1. monoclinic Co3PdNi4 (C2/m): r²SCAN (remark: doubtful: it includes the strain energy of another functional's geometry) heat of formation 0.02 eV per atom
2. orthorhombic In3PAs2 (Immm): r²SCAN cell length a 3.960 angstrom, lattice parameter b 5.629 angstrom, lattice parameter c 11.96 angstrom, D_calc 6.543 g/cm3, average nearest-neighbor distance 2.781 angstrom
3. trigonal KIrSe2 (P-3m1): Hartree-Fock+SOC C33 92.26 GPa, C44 26.61 GPa, isotropic Poisson ratio (VRH) 0.229, longitudinal wave velocity of the polycrystalline aggregate 4.131 km s⁻¹, speed of sound (shear waves, polycrystal) 2.449 km s⁻¹, θD^el 276.6 K
4. Ni3Au8 (C2/m): PBEsol heat of formation 0.06 eV per atom
5. tetragonal Sc2Pd2Pb (P4/mbm), under biaxial strain of +1.5% in the (110) plane: PBEsol DOS within ~0.2 eV of EF 0.551 states/eV per atom, ⟨σ∥⟩ (tension positive) 2.168 GPa
6. trigonal CrMoP2 (P-3m1): vdW-DF-cx (remark: doubtful: it includes the strain energy of another functional's geometry) total energy with respect to the P-6m2 configuration with 12% unlike-atom pairs -1.530 meV atom⁻¹
7. tetragonal PbHgSe2 (I-42d): PBEsol min. optical phonon freq. at Γ (imag. as negative) 19.47 1/cm, direction-averaged optical dielectric constant 9.949, direction-averaged n(0) 3.154
8. Pd3RhNi (Cm): PBEsol cell volume per atom 13.6 A^3/atom
9. Pd3Co (P63/mmc), -0.75% biaxial strain in the (0001) plane: mBEEF DOS within ~0.2 eV of EF 1.010 states/eV per atom, spin polarization near the Fermi level -72.42 %, highest spin magnetic moment among all atomic sites 2.268 μB [lab value: unstrained Pd3Co (alloy, Fm-3m): ordered moment = 2 μB (for Co, neutron diffuse scattering)]
10. CdGePSb (P1), P1 order with 58% unlike pairs: MACE-MPA-0+D3(BJ) (machine-learned potential) cell volume per atom 26.3 A^3/atom
11. tetragonal Fr2AsOF5 (I4mm): HSE06+BSE ground-state direct-exciton binding energy 2.586 eV, EX (lowest bright state) 2.670 eV, refractive index at 589 nm including excitonic effects 1.574
12. defect chalcopyrite MnGa2Se4, -0.5% [001] uniaxial strain: MACE-MPA-0 (machine-learned potential) strain energy Es 0.064 meV atom⁻¹, uniaxial tensile stress (negative in compression) -0.155 GPa
13. trigonal ordered Sr0.5Ca0.5O (P-3m1), ordered P-3m1 structure with 12% unlike-atom pairs: HSE06 calculated Eg 4.57 eV
14. hexagonal FeS (P-6m2): r²SCAN (remark: not the ground state) net spin moment 1.93 μB per atom
15. ScCo2TaO6 (R3): PET-OMat-S (machine-learned potential) cell volume per atom 11.3 A^3/atom
16. tetragonal NaLiRaSnSe4 (I-4), under biaxial strain of -1.6% in the (001) plane: HSE06 calculated Eg 3.03 eV